Computed values

With PBEsol, we obtain for CrMoN2 (space group P6_3/mmc, #194) a density of states within about 0.2 eV of the Fermi level of 0.601 states/eV per atom.

Calculations on CaF2 (space group Fm-3m, #225) (+2% biaxial strain in the (001) plane) with WC yield a calculated band gap of 7.02 eV. When unstrained CaF2 (Fm-3m) is measured, the band gap is 12.0 eV (298 K).

Calculations on Pb2TiSnO6 (space group I4/m) with MACE-MPA-0 (machine-learned potential) (remark: without LO-TO splitting) yield a top optical phonon of 714 cm⁻¹.

With r2SCAN, we obtain for La2ScGaO6 (space group Fm-3m) a mean electron mass of 0.64 electron masses.

Calculations on NiCu (space group P-6m2, #187) with LDA (remark: doubtful) yield a mean Fermi velocity of 3.957 10⁵ m/s.

Calculations on A7 Sb (-2.4% biaxial strain in the (0001) plane) with r2SCAN yield a volume of 31.0 Å³ per atom. When unstrained Sb (R-3m) is measured, the volume is 30.21 Å³/atom (299 K, diffraction).

With SevenNet-0 (machine-learned potential), we obtain for Tl2IBr (space group P4/mmm, #123) an elastic constant C11 of 13.12 GPa, an elastic constant C12 of 15.25 GPa, an elastic constant C13 of 4.62 GPa, an elastic constant C33 of 24.00 GPa and an elastic constant C44 of -0.93 GPa.

With PBEsol, we obtain for TaNbC2 (space group Cm, #8) (+1% uniaxial strain along [001], other dimensions held) a density of states within about 0.4 eV of the Fermi level of 0.340 states/eV per atom, an energy relative to the unstrained cell of 2.028 meV/atom and a uniaxial stress, positive in tension of 5.878 GPa.

With PBE, we obtain for a two-dimensional crystal of MoS3 (-0.75% uniaxial strain along a shortest lattice vector) a uniaxial stress, positive in tension of -0.277 N/m.

Calculations on EuGe2 (space group P6/mmm, #191) (+3% biaxial strain in the (0001) plane) with PBEsol (remark: doubtful) yield a density of states within about 0.2 eV of the Fermi level of 0.773 states/eV per atom and a spin polarisation near the Fermi level of 50.49 %.

With PET-MAD-S 1.6 (machine-learned potential), we obtain for MgZn2O3 (space group Cmc2_1, #36) (-1.5% biaxial strain in the (001) plane) an energy relative to the unstrained cell of 3.604 meV/atom and a mean in-plane stress, positive in tension of -3.354 GPa.

Calculations on WMoSe2Te2 (space group P3m1, #156) (-2.4% uniaxial strain along [1-100]) with PBE+D3(BJ) yield a volume of 21.6 Å³ per atom.

Calculations on MgO with PBEsol yield a bulk modulus of 158 GPa. In the lab, MgO (Fm-3m) shows a bulk modulus of 160 GPa (periclase, single crystal, 298 K, adiabatic).

With PBEsol, we obtain for Sc2InGaSe6 (space group R3, #146) (+1% biaxial strain in the (0001) plane) a strain normal to the (0001) plane of -1.039 %.

Calculations on InAlB2N4 (space group Pm, #6) (+3% biaxial strain in the (010) plane, other dimensions held) with PET-OMat-S (machine-learned potential) yield an energy relative to the unstrained cell of 24.23 meV/atom and a mean in-plane stress, positive in tension of 11.47 GPa.

With PBE+U, we obtain for HfTi3O8 (space group Cmmm, #65) (+1.5% biaxial strain in the (100) plane) (remark: doubtful) a mean electron mass of 1.12 electron masses.

With LDA, we obtain for Cs2Se (space group P63/mmc) (at 1 GPa) a mean electron mass of 0.27 electron masses.

Calculations on InGa3As4 (space group Amm2, #38) (+4.5% biaxial strain in the (001) plane) with SevenNet-0 (machine-learned potential) yield an energy relative to the unstrained cell of 21.45 meV/atom and a mean in-plane stress, positive in tension of 2.976 GPa.

With rev-vdW-DF2, we obtain for Si8C7Ge (space group P3m1, #156) a volume of 12.0 Å³ per atom.

With HSE06@PBE, we obtain for ZrC (space group P6_3mc, #186) a calculated smallest direct gap of 1.379 eV.

Calculations on Ge7C (space group P3m1, #156) with PBE yield a lowest optical phonon at the zone centre (negative if imaginary) of 50.47 cm⁻¹.

Calculations on Ba2TiRuO6 (space group P4/mmm, #123) (-1% biaxial strain in the (001) plane) with PET-OMat-S (machine-learned potential) yield an energy relative to the unstrained cell of 2.507 meV/atom and a mean in-plane stress, positive in tension of -3.143 GPa.

Calculations on CuFeCr4S8 (space group F-43m) with MACE-MPA-0 (machine-learned potential) (remark: not the ground state) yield a volume of 17.4 Å³ per atom. Experiment gives it a volume of 17.36 Å³/atom (diffraction).

With vdW-DF, we obtain for AgO4I (space group I-42m) (+2% biaxial strain in the (001) plane) a lowest optical phonon at the zone centre (negative if imaginary) of 67.45 cm⁻¹.